According to Stillinger-Weber (force field), zinc-blende ZnS [F-43m] has a V/N of 19.7 Å³ per atom. In the lab, it shows a volume of 19.84 Å³/atom (diffraction).

According to r2SCAN+D3(BJ), MoWSSe3 [Pmn21, orthorhombic] has a V/N of 19.9 Å³ per atom.

At the PBEsol level, SnAgAu2 [P-6m2, hexagonal] shows a V/N of 21.1 Å³ per atom.

At the MACE-MPA-0+D3(BJ) (machine-learned potential) level, TiGeO4 [Cmmm, orthorhombic] shows a V/N of 10.0 Å³ per atom.

At the PET-MAD-S 1.6 (machine-learned potential) level, ZnMgO2 [Pmn21, orthorhombic] shows a V/N of 11.8 Å³ per atom.

According to rigid-ion Morse (force field), TiZrSr2O6 [I4/m, tetragonal] has a V/N of 13.1 Å³ per atom.

At the r²SCAN level, ZrCs2Cl6 [Fm-3m, cubic] shows a V/N of 32.2 Å³ per atom. Experimentally, it has a volume of 31.50 Å³/atom (diffraction).

According to GFN1-xTB (tight binding), Ge3Si11C2 [Cm, monoclinic] has a V/N of 19.4 Å³ per atom.

At the PBE level, KFeSe2 [C2/c] (remark: not the ground state) shows a V/N of 27.7 Å³ per atom.

At the PBE level, FeTeS [Pmn21] shows a V/N of 17.7 Å³ per atom.

At the r²SCAN level, rock-salt AgCl [Fm-3m] shows a V/N of 21.3 Å³ per atom. In experiments on it, the volume is 21.33 Å³/atom (diffraction).

At the PET-MAD-S 1.6 (machine-learned potential) level, Ti5C2N3 [C2/m, monoclinic] shows a V/N of 9.8 Å³ per atom.

According to PET-OMat-S (machine-learned potential), GeSi2N4 [P21/m] has a V/N of 11.3 Å³ per atom.

According to PET-MAD-S 1.6 (machine-learned potential), Ga2BaAs2 [P21/c, monoclinic] has a V/N of 25.9 Å³ per atom. Experimentally, Ga2BaAs2 (P21/c) has a volume of 25.62 Å³/atom (200 K, diffraction).

At the rev-vdW-DF2 level, Mo2S3Se [C2/m, monoclinic] shows a V/N of 18.6 Å³ per atom.

At the PET-OMAD-S (machine-learned potential) level, hexagonal NbSi2 shows a V/N of 14.4 Å³ per atom. In experiments on it, the volume is 14.60 Å³/atom (diffraction).